First-principles data

Y₂Sc₆Ge₂S₇ (No. 162) by a learned potential, on a structure that the potential relaxed and DFT didn't -> MLIP-relaxed volume (no DFT relaxation) 20.17 A^3/atom, ΔE_f with both energy and relaxation from an ML potential instead of DFT -1.915 eV per atom, energy relative to competing phases from a machine-learning potential, on a geometry optimized with the potential but not with DFT 9 meV/atom
YSn₃ (No. 194) by a learned potential, on a structure that the potential relaxed and DFT didn't -> MLIP-relaxed volume (no DFT relaxation) 25.32 A^3/atom, ΔE_f with both energy and relaxation from an ML potential instead of DFT -0.443 eV per atom, energy relative to competing phases from a machine-learning potential, on a geometry optimized with the potential but not with DFT 90 meV/atom [experiment: YSn3 (Pm-3m): formation enthalpy = -209.2 kJ/mol (calorimetry)]
TaW₆N₈ (No. 194) by a learned potential, on a structure that the potential relaxed and DFT didn't -> MLIP-relaxed volume (no DFT relaxation) 10.47 A^3/atom, ΔE_f with both energy and relaxation from an ML potential instead of DFT -0.405 eV per atom, energy relative to competing phases from a machine-learning potential, on a geometry optimized with the potential but not with DFT 81 meV/atom
Bi₂O₃ (No. 195) by a learned potential, on a structure that the potential relaxed and DFT didn't -> MLIP-relaxed volume (no DFT relaxation) 17.27 A^3/atom, ΔE_f with both energy and relaxation from an ML potential instead of DFT -1.132 eV per atom, energy relative to competing phases from a machine-learning potential, on a geometry optimized with the potential but not with DFT 50 meV/atom [experiment: Bi2O3 (P-421c): volume = 16.91 Å³/atom (diffraction); Bi2O3 (monoclinic, P21/c): formation enthalpy = -574 kJ/mol, or -1.19 eV/atom (298 K)]
RbMnZnAs₂ (No. 119) by a learned potential, on a structure that the potential relaxed and DFT didn't -> MLIP-relaxed volume (no DFT relaxation) 24.03 A^3/atom, ΔE_f with both energy and relaxation from an ML potential instead of DFT -0.472 eV per atom, energy relative to competing phases from a machine-learning potential, on a geometry optimized with the potential but not with DFT -9 meV/atom
V10CoSi (Pmmm) by a learned potential, on a structure that the potential relaxed and DFT didn't -> MLIP-relaxed volume (no DFT relaxation) 13.08 A^3/atom, ΔE_f with both energy and relaxation from an ML potential instead of DFT -0.135 eV per atom, energy relative to competing phases from a machine-learning potential, on a geometry optimized with the potential but not with DFT 66 meV/atom
HgTi4O3 (P-3m1) by a learned potential, on a structure that the potential relaxed and DFT didn't -> MLIP-relaxed volume (no DFT relaxation) 11.68 A^3/atom, ΔE_f with both energy and relaxation from an ML potential instead of DFT -2.009 eV per atom, energy relative to competing phases from a machine-learning potential, on a geometry optimized with the potential but not with DFT 109 meV/atom
SrV₂F₁₂ (No. 15) by a learned potential, on a structure that the potential relaxed and DFT didn't -> MLIP-relaxed volume (no DFT relaxation) 13.30 A^3/atom, ΔE_f with both energy and relaxation from an ML potential instead of DFT -2.962 eV per atom, energy relative to competing phases from a machine-learning potential, on a geometry optimized with the potential but not with DFT 12 meV/atom
LiRh₄InGa₄ (No. 83) by a learned potential, on a structure that the potential relaxed and DFT didn't -> MLIP-relaxed volume (no DFT relaxation) 14.47 A^3/atom, ΔE_f with both energy and relaxation from an ML potential instead of DFT -0.658 eV per atom, energy relative to competing phases from a machine-learning potential, on a geometry optimized with the potential but not with DFT 32 meV/atom
Be3AsTe2 (Imm2) by a learned potential, on a structure that the potential relaxed and DFT didn't -> MLIP-relaxed volume (no DFT relaxation) 20.03 A^3/atom, ΔE_f with both energy and relaxation from an ML potential instead of DFT -0.292 eV per atom, energy relative to competing phases from a machine-learning potential, on a geometry optimized with the potential but not with DFT 150 meV/atom
Ca₄Ni₃Rh₃Ga₂ (No. 166) by a learned potential, on a structure that the potential relaxed and DFT didn't -> MLIP-relaxed volume (no DFT relaxation) 17.17 A^3/atom, ΔE_f with both energy and relaxation from an ML potential instead of DFT -0.417 eV per atom, energy relative to competing phases from a machine-learning potential, on a geometry optimized with the potential but not with DFT 44 meV/atom
La₁₆MgRh₁₅In₇C (No. 8) by a learned potential, on a structure that the potential relaxed and DFT didn't -> MLIP-relaxed volume (no DFT relaxation) 22.73 A^3/atom, ΔE_f with both energy and relaxation from an ML potential instead of DFT -0.643 eV per atom, energy relative to competing phases from a machine-learning potential, on a geometry optimized with the potential but not with DFT 77 meV/atom
Mg₃In₂Si₃O₁₂ (No. 62) by a learned potential, on a structure that the potential relaxed and DFT didn't -> MLIP-relaxed volume (no DFT relaxation) 11.31 A^3/atom, ΔE_f with both energy and relaxation from an ML potential instead of DFT -2.880 eV per atom, energy relative to competing phases from a machine-learning potential, on a geometry optimized with the potential but not with DFT 24 meV/atom
BiCo₂O₆ (No. 146) by a learned potential, on a structure that the potential relaxed and DFT didn't -> MLIP-relaxed volume (no DFT relaxation) 11.80 A^3/atom, ΔE_f with both energy and relaxation from an ML potential instead of DFT -0.872 eV per atom, energy relative to competing phases from a machine-learning potential, on a geometry optimized with the potential but not with DFT 211 meV/atom
Ti₂BC (No. 12) by a learned potential, on a structure that the potential relaxed and DFT didn't -> MLIP-relaxed volume (no DFT relaxation) 10.64 A^3/atom, ΔE_f with both energy and relaxation from an ML potential instead of DFT -0.875 eV per atom, energy relative to competing phases from a machine-learning potential, on a geometry optimized with the potential but not with DFT 33 meV/atom
InSbTe (No. 62) by a learned potential, on a structure that the potential relaxed and DFT didn't -> MLIP-relaxed volume (no DFT relaxation) 32.19 A^3/atom, ΔE_f with both energy and relaxation from an ML potential instead of DFT -0.286 eV per atom, energy relative to competing phases from a machine-learning potential, on a geometry optimized with the potential but not with DFT -9 meV/atom
Ba₂Nd₂In₂H (No. 82) by a learned potential, on a structure that the potential relaxed and DFT didn't -> MLIP-relaxed volume (no DFT relaxation) 31.76 A^3/atom, ΔE_f with both energy and relaxation from an ML potential instead of DFT -0.427 eV per atom, energy relative to competing phases from a machine-learning potential, on a geometry optimized with the potential but not with DFT 73 meV/atom
CaPt₈ (No. 164) by a learned potential, on a structure that the potential relaxed and DFT didn't -> MLIP-relaxed volume (no DFT relaxation) 15.55 A^3/atom, ΔE_f with both energy and relaxation from an ML potential instead of DFT -0.225 eV per atom, energy relative to competing phases from a machine-learning potential, on a geometry optimized with the potential but not with DFT 77 meV/atom
Ta₃C₂ (No. 60) by a learned potential, on a structure that the potential relaxed and DFT didn't -> MLIP-relaxed volume (no DFT relaxation) 12.70 A^3/atom, ΔE_f with both energy and relaxation from an ML potential instead of DFT -0.464 eV per atom, energy relative to competing phases from a machine-learning potential, on a geometry optimized with the potential but not with DFT 275 meV/atom
ordered Cs₀.₅Na₀.₅CuSe₂ (No. 121) by a learned potential, on a structure that the potential relaxed and DFT didn't -> MLIP-relaxed volume (no DFT relaxation) 27.99 A^3/atom, ΔE_f with both energy and relaxation from an ML potential instead of DFT -0.541 eV per atom, energy relative to competing phases from a machine-learning potential, on a geometry optimized with the potential but not with DFT 140 meV/atom
Ta4C2Te (R-3m) by a learned potential, on a structure that the potential relaxed and DFT didn't -> MLIP-relaxed volume (no DFT relaxation) 16.59 A^3/atom, ΔE_f with both energy and relaxation from an ML potential instead of DFT -0.253 eV per atom, energy relative to competing phases from a machine-learning potential, on a geometry optimized with the potential but not with DFT 420 meV/atom
Ir2Ga2Ge (Pbcn) by a learned potential, on a structure that the potential relaxed and DFT didn't -> MLIP-relaxed volume (no DFT relaxation) 15.27 A^3/atom, ΔE_f with both energy and relaxation from an ML potential instead of DFT -0.465 eV per atom, energy relative to competing phases from a machine-learning potential, on a geometry optimized with the potential but not with DFT 12 meV/atom
TlCu₂VO₅ (No. 99) by a learned potential, on a structure that the potential relaxed and DFT didn't -> MLIP-relaxed volume (no DFT relaxation) 14.78 A^3/atom, ΔE_f with both energy and relaxation from an ML potential instead of DFT -1.312 eV per atom, energy relative to competing phases from a machine-learning potential, on a geometry optimized with the potential but not with DFT 119 meV/atom
Tm₆Ni₁₆Zn₇ (No. 225) by a learned potential, on a structure that the potential relaxed and DFT didn't -> MLIP-relaxed volume (no DFT relaxation) 14.37 A^3/atom, ΔE_f with both energy and relaxation from an ML potential instead of DFT -0.420 eV per atom, energy relative to competing phases from a machine-learning potential, on a geometry optimized with the potential but not with DFT 7 meV/atom